DFT results

When InBi (space group P2/m) (P2/m atomic arrangement with 42% mixed pairs) is calculated with LDA (remark: doubtful: it includes the strain energy of another functional's geometry), the E − E(P2/m order, 50% unlike pairs) is 14.10 meV per atom.
When MgCu5S5Se (space group P3m1) is calculated with PBEsol, the average volume per atom is 18.1 A^3/atom.
When AuAgNi2In (space group R3m) is calculated with MACE-MPA-0 (machine-learned potential), the incompressibility is 100 GPa.
When CsO2Cl (space group Cmcm) (+1.5% biaxial strain parallel to (100)) is calculated with HSE06, the a-axis lattice constant is 6.526 Å, the cell length b is 7.012 Å, the c-axis lattice parameter is 8.610 Å, the theoretical density is 3.377 g cm⁻³, the mean distance to the closest neighbouring atom is 1.957 Å and the minimum first-shell distance around Cs is 3.174 Å.
We ran PBEsol on LaAlRu2O6 (space group R3) (on the lattice of LaScRu2O6) and found that its density of electronic states g(E) within roughly 0.2 eV on either side of the Fermi level is 0.490 states/eV per atom, its spin polarization near the Fermi level is -77.46 % and its largest on-site spin moment is 1.022 μB.
When ScFe2CoC (space group P4/mmm) is calculated with HLE17, the density of electronic states g(E) within roughly 0.2 eV on either side of the Fermi level is 1.094 states/eV per atom, the spin polarization near the Fermi level is -53.62 % and the largest on-site spin moment is 2.468 μB.
When Mg5Zn (space group Amm2) (+3% biaxial strain parallel to (100)) is calculated with r²SCAN, the calculated E_gap is 0.00 eV.
We ran PET-OMat-S (machine-learned potential) on Ni2Co7 (space group Immm) (remark: without LO-TO splitting) and found that its ω_max(Γ) is 255 cm-1.
When MnIr2Al (space group P4/mmm) is calculated with HSE06, the heat of formation is -0.79 eV per atom.
When Ir3SiO8 (space group Immm) is calculated with HSE06, the average volume per atom is 9.8 A^3/atom.
When Rb2AgLaCl6 (space group Fm-3m) (+0.75% biaxial strain parallel to (110)) is calculated with PET-MAD-S 1.6 (machine-learned potential), the average volume per atom is 32.6 A^3/atom.
We ran r²SCAN on Mn3Ni7 (space group C2/m) (remark: not the ground state) and found that its magnetic moment is 1.55 Bohr magnetons per atom.
When CdHgZn2S4 (space group I-42m) (-1% uniaxial deformation along [001]) is calculated with r²SCAN, the average volume per atom is 22.4 A^3/atom.
We ran SCAN on CaC4O4 (space group I41/amd) and found that its calculated smallest valence-to-conduction band gap at the same k-point is 4.405 eV.
We ran PBEsol on Al7PAs6 (space group R3m) and found that its effective mass of electrons is 0.32 m0.
We ran r2SCAN+D3(BJ) on C2H5F6N2Sb (space group P21/c) and found that its a-axis lattice constant is 7.563 Å, its cell length b is 9.301 Å, its c-axis lattice parameter is 9.947 Å, its theoretical density is 2.810 g cm⁻³, its mean distance to the closest neighbouring atom is 1.433 Å and its conventional unit cell angle β is 98.44 °. Measurements on it find a = 7.729, b = 9.348, c = 10.175 Å (single crystal, 143 K, single-crystal X-ray diffraction, on the paper's own axes).
We ran r2SCAN+rVV10 on HfFePd6 (space group P4/mmm) and found that its magnetic moment is 0.57 Bohr magnetons per atom.
We ran HSE06 on H4MnAs3NS6 (space group R3) and found that its a-axis lattice constant is 9.281 Å, its c-axis lattice parameter is 11.36 Å, its theoretical density is 2.882 g cm⁻³ and its mean distance to the closest neighbouring atom is 1.843 Å. As measured, it has a = 9.187, c = 10.854 Å (93 K, diffraction).
When HfTi2Al2N5 (space group R-3m) is calculated with BEEF-vdW, the heat of formation is -1.37 eV per atom.
When WRu8 (space group I4/mmm) is calculated with PET-OMat-S (machine-learned potential), the average volume per atom is 14.1 A^3/atom.
We ran rev-vdW-DF2 on ordered GeSe0.25Te0.75 (space group Pmc21) (-1.5% biaxial strain parallel to (001)) and found that its average volume per atom is 25.7 A^3/atom.
When Zr2PtS6 (space group P-31m) (+1% biaxial strain parallel to (0001)) is calculated with M06-2X, the calculated smallest valence-to-conduction band gap at the same k-point is 4.414 eV and the median ħω of optical transitions is 7.807 eV.
We ran PBEsol on CdBe3S3Se (space group Pmm2) and found that its Debye characteristic temperature from elastic data is 429.8 K.
When Ca2LiGe3Al4 (space group P-4m2) is calculated with MACE-MPA-0 (machine-learned potential), the softest optical mode frequency at q = 0 (negative if unstable) is 38.07 cm-1.